r2SCAN, for the best-conducting or the mean polarisation gives PtSc2Ge (Fm-3m) (remark: above a zero of ε1 at 1.76 eV that is too damped to count) an energy of the lowest plasmon for the best-conducting or the mean polarisation of 12.73 eV.

r2SCAN0 predicts that Sr2AlTaO6 (strontium aluminum tantalate) (P4/mmm) has a volume of 12 Å³/atom.

HSEsol predicts that Al2C3N6 (R-3c) has a volume of 10 Å³/atom.

DFT-r2SCAN predicts that TaFeSr2O6 (P2_1/c) has a formation energy of -2.9 eV/atom.

DFT-r2SCAN gives ThFe4Co (P-6m2) a shear modulus of 61 GPa and a Young's modulus of 160 GPa.

r2SCAN+rVV10 gives PbIn2Te(100) surface (I-42d) (remark: perhaps lowered by a distortion) a surface energy of 0.5 J/m2.

r2SCAN, for one domain at 0 K gives BaGeTeO6 (P312) a size of the longitudinal piezoelectric coefficient d along c of 0.0 pC/N.

strained cells' stresses (r2SCAN+rVV10) gives BiAl2P (I-42d) a longitudinal modulus, as AMSET was given it of 116 GPa.

DFT-r2SCAN predicts that Sn2Cu2Y(111) surface (P4/nmm) has a surface energy of 0.9 J/m2.

DFT-r2SCAN gives AgZnGaSe3 (Cm) a lattice thermal conductivity along a at 300 K by the Boltzmann equation in r2SCAN of 1.91 W/(m K), a lattice thermal conductivity along b at 300 K by the Boltzmann equation in r2SCAN of 2.68 W/(m K), a lattice thermal conductivity along c at 300 K by the Boltzmann equation in r2SCAN of 1.89 W/(m K), a free path beyond which half of the heat is carried at 300 K by the Boltzmann equation in r2SCAN of 53.1 nm, a mean lattice thermal conductivity with one isotope of each element at 300 K by the Boltzmann equation in r2SCAN of 2.19 W/(m K) and a share of the heat-carrying phonons' scattering that is by four-phonon collisions at 300 K by the Boltzmann equation in r2SCAN of 29.4 %.

Boltzmann equation in r2SCAN gives Gd3GaO6 (Cmc21) (temperature: 300) (remark: without scattering by spins) a mean lattice thermal conductivity in r2SCAN at 300 K of 5.04 W/(m K), a lattice thermal conductivity in its worst direction at 300 K by the Boltzmann equation in r2SCAN of 4.07 W/(m K) and a ratio of the best direction's lattice thermal conductivity to the worst's at 300 K by the Boltzmann equation in r2SCAN of 1.53. Experiment gives it a thermal conductivity of 3.2 W/(m K) (polycrystal, 98% dense, 295 K, laser flash).

DFT-r2SCAN gives Zn2PI (I-42d) a Debye mean of the sound speeds of 2.34 km/s, a highest sound speed in any direction of 4.16 km/s, a lowest sound speed in any direction of 1.77 km/s, an acoustic impedance of a polycrystal of 18.3 MRayl and a least lattice thermal conductivity at 300 K by Cahill's model of 0.50 W/(m K).